DFT results

| crystal | space group | case | method | remark | result | experiment |
|---|---|---|---|---|---|---|
| sodium calcium arsenide NaCaAs | F-43m | lattice parameters set to NaCaP values | GGA-PBEsol | - | theoretical lowest direct bandgap 1.888 eV | - |
| K2MnCl4Br2 | I4/mmm | - | GGA-PBEsol | - | formation energy per atom -1.4 eV/atom | - |
| BaSrS2O8 | R-3 | pressurized to 15 GPa | PET-MAD-S 1.6+D3(BJ) (machine-learned potential) | - | mean atomic volume 12 Å3/atom | - |
| BaLaN4 | C2 | - | PET-OMAD-S (machine-learned potential) | without LO-TO splitting | highest-frequency Γ mode without LO–TO splitting 1503 1/cm | - |
| half-Heusler LiAlGe | - | - | OFR2 | - | mean atomic volume 17 Å3/atom | volume 17.81 Å³/atom (293 K, diffraction) |
| SiSbSe3 | R-3 | - | MACE-MPA-0+D3(BJ) (machine-learned potential) | - | elastic constant C44 5.87 GPa; maximum zone-centre vibrational frequency of the computational cell 488.6 1/cm; VRH Poisson's ratio 0.292 | - |
| Cd2Be2S3Se | Amm2 | at 2.5 GPa | r2SCAN meta-GGA | - | lowest ω_opt(Γ) (< 0 if imaginary) 46.45 1/cm; mean high-frequency relative permittivity 5.592; long-wavelength index of refraction (isotropic average) 2.365 | - |
| silver ferrite (AgFeO2) | I-42d | - | HSE06 hybrid DFT | - | net magnetization 0.0 μB/atom | - |
| BeCdSn2Sb2As2 | Fmm2 | - | r2SCAN meta-GGA | - | formation energy per atom -0.1 eV/atom | - |
| sodium scandium silver chloride NaScAg2Cl6 | R3 | -0.75% (0001) biaxial strain | DD-RSH-CAM | - | theoretical lowest direct bandgap 6.283 eV | - |
| Heusler TiCo2Al | Fm-3m | +2.4% (001) biaxial strain | SevenNet-0 (machine-learned potential) | - | mean atomic volume 13 Å3/atom | - |
| rubidium sodium rhodium iodide Rb2NaRhI6 | P-3m1 | - | r2SCAN meta-GGA | - | orientationally averaged effective hole mass (harmonic average) 1.116 m_0; maximum zone-centre vibrational frequency of the computational cell 198.0 1/cm | - |
| In4Al3As2P5 | R3m | - | PET-OMat-S (machine-learned potential) | - | bulk modulus B 63 GPa | - |
| potassium sodium titanium telluride K2Na2TiTe4 | C222 | - | HISS | - | mean atomic volume 42 Å3/atom | - |
| SnPbSi2O8 | P2/m | - | GGA-PBEsol | - | electron band mass 0.23 m_0 | - |
| HfTi2SSe5 | P3m1 | - | r2SCAN meta-GGA | - | density of electronic states g(E) within roughly 0.2 eV on either side of the Fermi level 0.144 states/eV per atom | - |